Calculated properties

| formula | space group | system | method | remark | net spin moment [μ_B/atom] | lab value |
|---|---|---|---|---|---|---|
| AgCrSeTe | R3m | -1.5% biaxial strain in the (0001) plane | optB88-vdW | - | 0.75 | - |
| FeCo3 | Pm-3m | - | DFT-PBEsol | - | 1.86 | - |
| β-CoAl | - | same cell size and shape as CoFe | WC | - | 0.00 | - |
| F4 Li2 Mn1 O1 | No. 36 | - | PBE+U | - | 0.38 | - |
| tantalum chromium nitride (Ta$_2$CrN$_3$) | No. 189 | P = 12 GPa | DFT-PBE | - | 0.24 | - |
| magnesium cobalt nickel boride (Mg$_2$Co$_5$NiB$_2$) | No. 127 | - | DFT-PBE | - | 0.26 | - |
| Co5Ag6Cu | P3m1 | -2.4% biaxial strain in the (10-10) plane | DFT-r2SCAN | - | 0.78 | - |
| bismuth ruthenium aluminum oxide (Bi$_2$RuAlO$_6$) | No. 148 | - | DFT-r2SCAN | - | 0.10 | - |
| Ag-Mn-Sn compound Ag$_2$MnSn | No. 225 | same cell size and shape as Ni$_2$MnSn | DFT (LDA) | - | 0.81 | - |
| rutile CrO$_2$ | No. 136 | - | DFT-HSE06 | - | 0.67 | saturation moment per atom = 0.67 μB (approximate) |
| C1 Co4 Mn4 N1 | No. 123 | - | BLYP | - | 1.43 | - |
| Ir-Mn compound IrMn | No. 65 | - | DFT (LDA) | not the ground state | 1.77 | - |
| TaCo2Cu | P3m1 | - | PW91 | - | 0.74 | - |
| kappa-carbide Fe$_3$AlC | - | - | LDA (VWN) | - | 0.28 | - |
| Ba1 Mn1 S1 Te1 | No. 25 | - | DFT-PBEsol | - | 1.16 | - |
| chromium niobium sulfide (CrNbS$_4$) | - | 2D form | DFT (LDA) | not the ground state | 0.34 | - |
| Al-Co-Ni compound AlCo$_2$Ni | No. 11 | same cell size and shape as IrCo$_2$Ni | DFT-PBEsol | - | 0.69 | - |
| Cd1 Cr1 Se1 Te1 | No. 160 | - | DFT-PBEsol | - | 1.00 | - |
| Fe-Co-Ni compound Fe$_8$Co$_5$Ni$_3$ | No. 10 | - | DFT-PBEsol | - | 2.04 | - |
| europium yttrium cobalt carbide (Eu$_2$YCo$_{13}$C$_2$) | No. 191 | - | PBE+U | - | 0.00 | - |
| Fe2Pt3Pd3 | P4mm | on the lattice of Fe2Pt3Ni3 | DFT-PBE | - | 0.99 | - |
| Co7GeSi | P3m1 | - | SCAN | - | 1.19 | - |
| sodium manganese oxide (Na$_6$MnO$_4$) | No. 186 | - | PBE+U | - | 0.46 | - |
| chromium hafnium zirconium nitride (Cr$_2$HfZrN$_4$) | No. 10 | - | DFT-r2SCAN | - | 0.51 | - |
| Co4ZnGe3 | R3 | - | DFT-r2SCAN | - | 0.29 | - |
| iron indium gallium oxide (FeInGaO$_4$) | No. 160 | - | rVV10 | not the ground state | 0.59 | - |
| Mn-Zn compound MnZn$_3$ | No. 123 | +2.25% (100) biaxial strain, out-of-plane dimension fixed | revPBE | - | 0.00 | - |
| Co1 Mn2 O7 P1 | No. 8 | - | PBE+U | - | 0.00 | - |
| V-Mn-Fe compound VMnFe$_4$ | No. 186 | - | DFT-PBEsol | doubtful | 1.16 | - |
| Mn3AlC | Pm-3m | - | rSCAN | - | 1.52 | saturation moment per atom = 0.726 μB (powder, 77 K, Faraday balance) |
| Fe-Pt-Ni compound Fe$_4$PtNi$_3$ | No. 12 | - | DFT-PBEsol | - | 1.65 | - |
| Cu1 Fe1 O1 Se1 | No. 129 | same cell size and shape as CuFeOS | rev-vdW-DF2 | - | 1.06 | - |